[PBEsol] CsCl-type TlI: V/N = 35.4 A^3/atom; vs experiment: volume = 36.99 Å³/atom (diffraction)
[MACE-MPA-0 (machine-learned potential)] B2 NiMn (Pm-3m): formation energy = -0.07 eV atom⁻¹
[HSE06] Lu4AlGa3O12 (lutetium aluminum gallium oxide) (R3, rhombohedral): calculated energy band gap = 4.99 eV
[vdW-DF-C09] Ga2NP (P3m1), (11-20) surface, 3.5 Å film: ionization energy = 5.37 eV
[PBEsol] SnSeS (Imma, orthorhombic), S_Se^×, 24-atom cell, from the pure elements: formation energy = -0.13 eV
[LDA] In2GaTe2Se (P3m1, trigonal), Cd_Ga, 1 in 4: density of electronic states g(E) within roughly 0.4 eV on either side of the Fermi level = 0.370 states/eV per atom
[PBE] Cd5S3SeTe (R3m, rhombohedral) (remark: doubtful: it includes the strain energy of another functional's geometry): formation energy = -0.55 eV atom⁻¹
[LDA] Pt3TeSSe4 (Cm, monoclinic), (010) face, 5.7 Å film: density of electronic states g(E) within roughly 0.2 eV on either side of the Fermi level = 0.450 states/eV per atom
[LDA] PbBrI (R3m, rhombohedral): calculated energy band gap = 2.16 eV
[r2SCAN] karelianite (V2O3), neutral vanadium self-interstitial, 40-atom cell: density of electronic states g(E) within roughly 0.4 eV on either side of the Fermi level = 0.540 states/eV per atom, spin polarisation in the vicinity of the Fermi level = -8.59 %, net spin magnetisation per cell = 0.800 μ_B, maximum spin magnetic moment on a single atom = 1.436 μ_B
[PBEsol+D3] rhombohedral LaGaO3 (R-3c), (11-20) surface, 8.3 Å film: ionization energy = 6.19 eV
[LDA] Ge2N2O (Cmc2_1, orthorhombic), (010) face, 11.7 Å film (remark: doubtful: it includes the strain energy of another functional's geometry): γ_surf = 1.76 J/m²
[LDA] Ti3CN2 (Immm, orthorhombic), (010) face, 4.2 Å film: calculated energy band gap = 0.00 eV
[PBEsol] open-framework Si (Si24) (Cmcm), B substituting for Si (site 3 of 3), 1 in 36: cell parameter a = 3.741 Å, cell length b = 10.64 Å, cell parameter along the c axis = 12.65 Å, ⟨dNN⟩ (dopant site, 4-fold coordination) = 2.050 Å, relative variation of the volume per atom = -2.686 %
[MS2] ordered chalcopyrite ZnSnP2, (110) face, 7.9 Å film: calculated smallest direct gap = 1.308 eV; vs experiment: bulk ZnSnP2 (I-42d): band gap = 1.68 eV
[HSE06@PBE] wurtzite AlN (P6_3mc, hexagonal), (10-10) face, 8.1 Å film: calculated smallest direct gap = 3.905 eV; vs experiment: bulk AlN (2H, P63mc): band gap = 6.2 eV (direct)
[LDA] NiSi2 (Fm-3m): density of electronic states g(E) within roughly 0.2 eV on either side of the Fermi level = 0.305 states/eV per atom, ⟨vF⟩ = 6.975 10⁵ m/s
[MACE-MPA-0 (machine-learned potential)] Mg5Hg3 (P63/mcm), Al substituting for Hg, 1 in 12: energy of substitution = 0.70 eV
[SCAN] ScTaGa2Si2 (scandium tantalum gallium silicide) (C2, monoclinic): calculated energy band gap = 0.00 eV
[PBE] Sc5InN6 (scandium indium nitride) (P2/m, monoclinic), In_Sc^× (site 3 of 3), 24-atom cell: average outward breathing displacement of the defect's nearest neighbours = 0.051 Å, largest atomic shift in the host crystal = 0.060 Å
[r2SCAN] Fe4B3 (iron boride) (C2/c, monoclinic), (001) face, 7.5 Å film (remark: doubtful): workfunction = 4.51 eV
[HSE06@PBE] InAl4GaN6 (indium aluminum gallium nitride) (Pm, monoclinic): calculated energy band gap = 3.20 eV
[PBEsol] SrPbZrNbO6 (P2/m, monoclinic): formation energy = -2.71 eV atom⁻¹
[MS2] Sc-Au compound ScAu3 (P6_3/mmc, hexagonal), Au_i^×, 24-atom cell, Sc-rich (remark: doubtful: it includes the strain energy of another functional's geometry): formation energy = 2.31 eV
[PBEsol] FeSi (iron silicide), thin film exposing the (001) face, about 9 Å thick (remark: doubtful): calculated energy band gap = 0.00 eV
[PBEsol] anti-NiAs-type NbN, (10-10) face, 7.5 Å film: workfunction = 4.19 eV; vs experiment: NbN (phase not stated): work function = 3.92 eV
[GFN1-xTB (tight binding)] Si4SnGe3 (P-43m, cubic): V/N = 24.0 A^3/atom
[r2SCAN] Ta-Nb-Al compound TaNb3Al12 (Pmmm, orthorhombic): density of electronic states g(E) within roughly 0.4 eV on either side of the Fermi level = 0.133 states/eV per atom
[LDA] Sn3S2Se4 (R3, rhombohedral), ultrathin sheet, 1 layer (remark: doubtful): ionization energy = 6.59 eV
[LDA] Ta2NbGe3Si3 (C2, monoclinic): density of electronic states g(E) within roughly 0.2 eV on either side of the Fermi level = 0.375 states/eV per atom
[RPBE] pretulite (ScPO4), (110) face, 9.3 Å film: ionization energy = 7.61 eV
[HSE06] AgBiS2 (R-3m): calculated energy band gap = 1.02 eV; vs experiment: AgBiS2 (cubic distorted rocksalt, Fm-3m): optical gap = 0.9 eV (bulk)